Calculated properties

At the PBE level, TaGaCGe (space group P3m1, #156) (+2% biaxial strain parallel to (0001)) shows a density of states N(E) averaged over approximately EF ± 0.2 eV of 0.461 states/eV per atom, an E_strain of 7.912 meV/atom and an average in-plane normal stress (+ tensile, − compressive) of 3.629 GPa. At the PBE+D3(BJ) level, Pt2TiSe6 (space group P-3m1, #164) (uniaxial strain ε = +1.2% along [1-100]) shows a density of states N(E) averaged over approximately EF ± 0.2 eV of 0.283 states/eV per atom, an E_strain of 1.069 meV/atom and a σ_uniaxial (tensile > 0) of 1.387 GPa. According to PBE, Cd3PtSe3Te (space group P4/mmm, #123) (fixed PtGe3Se3Te cell) (remark: doubtful) has a density of states N(E) averaged over approximately EF ± 0.2 eV of 0.265 states/eV per atom. At the revPBE level, Ru3Mo (space group P-6m2, #187) (uniaxial strain ε = +3% along [11-20]) shows a density of states N(E) averaged over approximately EF ± 0.2 eV of 0.979 states/eV per atom and a mean Fermi velocity ⟨vF⟩ of 4.564 10⁵ m/s. At the PBEsol level, Pb2BiTaO6 (space group P4/mmm) shows a density of states N(E) averaged over approximately EF ± 0.2 eV of 0.157 states/eV per atom. According to LAK, Al3VN (space group Pm-3m, #221) (fixed VFe3N cell) has a density of states N(E) averaged over approximately EF ± 0.2 eV of 0.613 states/eV per atom, a spin polarization near the Fermi level of -99.15 % and a maximum local spin moment of 0.956 Bohr magnetons. According to PBE, CuNiRh2 (space group Cm, #8) has a density of states N(E) averaged over approximately EF ± 0.2 eV of 1.457 states/eV per atom and a mean Fermi velocity ⟨vF⟩ of 2.049 10⁵ m/s. According to PBE, In3Au2Pd (space group P3m1, #156) (fixed NiAu2In3 cell) (remark: doubtful) has a density of states N(E) averaged over approximately EF ± 0.2 eV of 0.287 states/eV per atom. According to PBEsol, Ti2ZrNbSi4 (space group Pmmm, #47) (uniaxial strain ε = +1.6% along [001]) has a density of states N(E) averaged over approximately EF ± 0.2 eV of 0.524 states/eV per atom, an E_strain of 1.598 meV/atom and a σ_uniaxial (tensile > 0) of 2.322 GPa. According to vdW-DF-cx, GaTlNi4Mn2 (space group R-3m, #166) has a density of states N(E) averaged over approximately EF ± 0.2 eV of 0.640 states/eV per atom, a spin polarization near the Fermi level of -22.41 % and a maximum local spin moment of 3.451 Bohr magnetons. According to optB86b-vdW, an atomically thin sheet of NbVS4 has a density of states N(E) averaged over approximately EF ± 0.2 eV of 0.886 states/eV per atom. At the r²SCAN level, PbInTe2 (space group P4/mmm, #123) shows a density of states N(E) averaged over approximately EF ± 0.2 eV of 0.378 states/eV per atom and a mean Fermi velocity ⟨vF⟩ of 5.791 10⁵ m/s. At the PBEsol level, NbHf (space group Cm, #8) shows a density of states N(E) averaged over approximately EF ± 0.2 eV of 1.450 states/eV per atom. At the LAK level, In3Cu3Sb2 (space group Pmm2) shows a density of states N(E) averaged over approximately EF ± 0.2 eV of 0.410 states/eV per atom. At the LDA level, Sr2ZrNbO6 (space group P4/mmm) shows a density of states N(E) averaged over approximately EF ± 0.2 eV of 0.223 states/eV per atom. At the PBE level, Ag2Pb (space group P6/mmm) (remark: doubtful) shows a density of states N(E) averaged over approximately EF ± 0.2 eV of 0.336 states/eV per atom and a mean Fermi velocity ⟨vF⟩ of 8.389 10⁵ m/s. At the LAK level, Au3Sn (space group P-6m2) shows a density of states N(E) averaged over approximately EF ± 0.2 eV of 0.296 states/eV per atom and a mean Fermi velocity ⟨vF⟩ of 12.17 10⁵ m/s. According to PBE, PtTe (space group P6_3/mmc, #194) (under an applied pressure of 1 GPa) has a density of states N(E) averaged over approximately EF ± 0.2 eV of 0.532 states/eV per atom and a mean Fermi velocity ⟨vF⟩ of 6.806 10⁵ m/s. At the PBE level, B2 MgLi shows a density of states N(E) averaged over approximately EF ± 0.2 eV of 0.415 states/eV per atom, a mean Fermi velocity ⟨vF⟩ of 9.209 10⁵ m/s, a Hill-averaged shear modulus GH of 16.70 GPa, a Hill Young's modulus EH of 41.30 GPa, an elastic modulus C11 of 35.85 GPa and an elastic modulus C12 of 21.29 GPa. At the PBEsol level, InCd2SbO2 (space group I4/mmm, #139) (under an applied pressure of 2.5 GPa) shows a density of states N(E) averaged over approximately EF ± 0.2 eV of 0.125 states/eV per atom. According to r²SCAN, TaRuAlCo (space group Pmmm) (on the lattice of TaRuIrCo) has a density of states N(E) averaged over approximately EF ± 0.2 eV of 0.807 states/eV per atom, a mean Fermi velocity ⟨vF⟩ of 3.364 10⁵ m/s, a spin polarization near the Fermi level of -6.05 % and a maximum local spin moment of 0.513 Bohr magnetons. At the r²SCAN level, NiRuGe2 (space group P4/mmm, #123) shows a density of states N(E) averaged over approximately EF ± 0.2 eV of 0.466 states/eV per atom and a mean Fermi velocity ⟨vF⟩ of 4.549 10⁵ m/s. According to PBEsol, manganese aluminum boride MAB phase has a density of states N(E) averaged over approximately EF ± 0.2 eV of 0.553 states/eV per atom, a spin polarization near the Fermi level of 28.26 % and a maximum local spin moment of 0.394 Bohr magnetons. Experimentally, it has an ordered moment of 0.71 μB (for Mn, at 1.6 K, by neutron diffraction). At the LAK level, CoRu3 (space group Pmm2, #25) shows a density of states N(E) averaged over approximately EF ± 0.2 eV of 0.916 states/eV per atom, a spin polarization near the Fermi level of 8.08 % and a maximum local spin moment of 2.010 Bohr magnetons.